Computed values

CaPd5 (P6/mmm), biaxially strained by +0.8% in the (0001) plane | PBE | density of states within about 0.2 eV of the Fermi energy 0.944 states/eV per atom | total energy per atom referenced to zero strain 1.386 meV/atom | ⟨σ_∥⟩ (tension positive) 1.469 GPa
AlRe3 (R-3m) | MACE-MPA-0 (machine-learned potential) | average volume per atom 14.6 Å³ per atom
strontium titanium trioxide (Imma), (001)-plane biaxial strain: -2.4%, cell clamped out of plane | PBE | calculated E_g (direct) 2.020 eV [measured: unstrained SrTiO3 (cubic perovskite, Pm-3m): smallest direct gap 3.77 eV (single crystal, 300 K, spectroscopic ellipsometry)]
Hf4CN3 (I4/mmm) | SCAN (remark: doubtful: it includes the strain energy of another functional's geometry) | E_rel (reference: C2/m ordering, 46% unlike pairs) -0.049 meV/atom
Mo4S3Se4Te (Pm), under uniaxial strain of -0.5% in the [010] direction | PET-OMAD-S+D3(BJ) (machine-learned potential) | average volume per atom 18.2 Å³ per atom
spinel MgRh2O4 (Fd-3m) | r2SCAN | calculated VBM–CBM gap 1.56 eV
Fe5CdO8 (F-43m) | LDA | density of states within about 0.4 eV of the Fermi energy 0.676 states/eV per atom | spin polarization near the Fermi level -32.59 % | largest local magnetic moment (spin contribution) 3.692 μ_B
magnesium metasilicate ilmenite, under uniaxial strain of +1% in the [0001] direction | PBEsol | lattice parameter a 4.740 Å | c-axis lattice parameter 13.73 Å | calculated density 3.745 g cm⁻³ | mean nearest-neighbor separation 1.819 Å | shortest Si–X distance (X in the first shell) 1.774 Å | maximum distance from Si to its first-shell neighbors 1.831 Å [measured: unstrained MgSiO3 (ilmenite, R-3): a = 4.722, c = 13.56 Å (hexagonal setting, powder X-ray diffraction), density 3.81 g/cm³]
tellurium (P3_121) | PET-MAD-S 1.6 (machine-learned potential) | Hill shear modulus 8.07 GPa | E_Hill 21.02 GPa | c11 22.54 GPa | c12 8.96 GPa | c13 17.65 GPa | c33 45.13 GPa [measured: shear modulus 16.7 GPa (A8), Young's modulus 42 GPa (hexagonal), C11 32.7 GPa (trigonal, single crystal), C12 8.45 GPa (single crystal), C13 24.5 GPa (single crystal), C33 71 GPa (single crystal)]
HfZrW2O8 (C222) | PBEsol | enthalpy of formation -2.57 eV/atom
SbAl3N4 (P-43m) | LDA | average volume per atom 12.0 Å³ per atom
ordered Sn0.5Ge0.5Se2, free-standing 2D crystal | PBE | electron affinity (EA) 5.54 eV